compound	space group	case	method	remark	result	experimental value
GeSiO$_4$	No. 20	-	rigid-ion Morse (force field)	-	cell volume per atom 18.5 A^3/atom	-
Rb$_4$KNaAu$_2$O$_2$	No. 123	-	PBEsol	-	lattice parameter a 5.551 Å; c 9.602 Å; ρ$_{calc}$ 4.658 g/cc; average nearest-neighbor distance 2.769 Å; min. K–1NN distance 2.579 Å; first-shell K bond distance (max.) 2.579 Å	-
ZrTi$_5$N$_6$	No. 12	-1.2% uniaxial strain along [010]	PBEsol	-	first-shell Zr bond distance (max.) 2.194 Å; mean transverse normal strain 0.294 %	-
In2O3	R-3	-	r2SCAN	-	lattice parameter a 5.562 Å; c 15.15 Å; ρ$_{calc}$ 6.814 g/cc; average nearest-neighbor distance 2.124 Å; min. O–1NN distance 2.109 Å; first-shell O bond distance (max.) 2.342 Å	In2O3 (cubic, Ia-3): density 7.18 g/cm³ (298 K)
Sc$_2$In$_2$Al$_3$N$_7$	No. 160	-1.5% biaxial strain in the (0001) plane	PBEsol	-	out-of-plane strain ε$_⊥$ for the (0001) orientation 0.603 %	-
anatase-type zirconia	No. 141	+1.5% biaxial strain in the (001) plane	rigid-ion Morse (force field)	-	elastic strain energy 9.390 meV per atom; mean in-plane normal stress in the tension-positive convention 6.926 GPa	-
AgNiAsCl	No. 160	+1.6% biaxial strain in the (0001) plane, other dimensions held	PBE	-	computed bandgap 0.00 eV	-
Pd$_4$GeSi$_3$	No. 146	-	PBE	-	DOS near E$_F$ (about ±0.2 eV) 0.306 states/eV per atom	-
CoPtNi$_2$Si$_4$	No. 6	+2% biaxial strain in the (010) plane	GFN1-xTB (tight binding)	doubtful: it relaxed to a cell whose proportions differ from the given one's by over 8%	elastic strain energy 4.449 meV per atom; mean in-plane normal stress in the tension-positive convention 2.393 GPa	-
Cu$_2$OSe	No. 115	+4.5% shear strain between [100] and [001]	PBEsol	-	DOS near E$_F$ (about ±0.2 eV) 0.438 states/eV per atom; mean Fermi velocity ⟨v$_F$⟩ 4.703 10⁵ m/s	-
GaAlNSb	No. 160	-	rVV10	-	computed bandgap 0.00 eV	-
TaSi$_5$C$_6$	No. 156	-	PET-OMAD-S (machine-learned potential)	without LO-TO splitting	highest-frequency Γ mode without LO–TO splitting 860 1/cm	-
Si4Ge2As3P3	-	sheet	PET-OMAD-S+D3(BJ) (machine-learned potential)	-	formation energy 0.07 eV/atom	-
NbZr3O8	I4/mmm	at 1.5 GPa	PET-OMAD-S (machine-learned potential)	-	cell volume per atom 10.6 A^3/atom	-
Sn$_3$Ge$_3$Si$_2$	No. 156	-	PBE	doubtful	Hill-averaged shear modulus G$_H$ 27.42 GPa; aggregate Young's modulus Y (VRH) 69.64 GPa; elastic stiffness constant C$_{11}$ 92.56 GPa; elastic stiffness constant C$_{12}$ 31.86 GPa; elastic stiffness constant C$_{13}$ 22.85 GPa; elastic stiffness constant C$_{33}$ 114.2 GPa	-
ThSbTe	P4/nmm	+2% biaxial strain in the (100) plane	SevenNet-0 (machine-learned potential)	-	cell volume per atom 30.6 A^3/atom	-
MgAg$_2$	No. 71	-	PET-OMat-S (machine-learned potential)	doubtful	speed of sound (shear waves, polycrystal) 1.488 km s⁻¹; Debye temperature from elastic wave velocities 190.6 K	-
Fe$_4$CoPt$_2$Ni	No. 8	-2.25% biaxial strain in the (001) plane	r2SCAN	-	DOS near E$_F$ (about ±0.2 eV) 0.690 states/eV per atom; spin polarisation in the vicinity of the Fermi level -61.36 %; maximum local spin moment 3.102 Bohr magnetons	-
cubic BaZrO3	Pm-3m	+2.4% uniaxial strain along [111]	LDA	-	cell volume per atom 14.5 A^3/atom	unstrained BaZrO3 (Pm-3m): volume 14.73 Å³/atom (diffraction)
Li2VSe2	P-4m2	-	PBEsol	-	cell volume per atom 20.5 A^3/atom	-
Sr$_2$Zr$_2$Ir$_4$Ga	No. 12	-	r2SCAN	doubtful: it includes the strain energy of another functional's geometry	formation energy -0.56 eV/atom	-
Ga$_2$Al$_3$As$_5$	No. 119	+1.6% biaxial strain in the (001) plane	revPBE+D3(BJ)	-	computed bandgap 1.11 eV	-
NaSbSeTe	No. 156	-	PBEsol	-	electron effective mass m* 0.11 m₀	-
face-centered cubic palladium	-	+2% biaxial strain in the (001) plane, other dimensions held	PBEsol	-	average nearest-neighbor distance 2.768 Å; min. Pd–1NN distance 2.768 Å; first-shell Pd bond distance (max.) 2.795 Å	-
BaPbH6	R-3m	at 8 GPa	MACE-MPA-0 (machine-learned potential)	-	cell volume per atom 11.9 A^3/atom	-
Bi2Te3	-	sheet	PET-OMat-S (machine-learned potential)	-	lowest optical phonon frequency at Γ (imaginary shown as negative) 33.34 1/cm	-
GeSi2O6	C222	-	PBE+D3(BJ)	-	electron effective mass m* 0.55 m₀	-
Ti$_3$Mo	No. 225	-	MACE-MPA-0 (machine-learned potential)	without LO-TO splitting	highest-frequency Γ mode without LO–TO splitting 236 1/cm	-
zirconium carbide	No. 225	on the lattice of TiC	PBE+SOC	-	computed bandgap 0.00 eV	-
Mn$_3$Fe$_3$Ga$_2$	No. 38	-3% biaxial strain in the (010) plane	PBEsol	-	first-shell Mn bond distance (max.) 2.768 Å; out-of-plane strain ε$_⊥$ for the (010) orientation 7.427 %	-
Pd$_6$GeSi$_2$	No. 174	-	r2SCAN	-	DOS near E$_F$ (about ±0.2 eV) 0.203 states/eV per atom	-
Ge7Si	P3m1	-	GFN1-xTB (tight binding)	without LO-TO splitting	highest-frequency Γ mode without LO–TO splitting 316 1/cm	-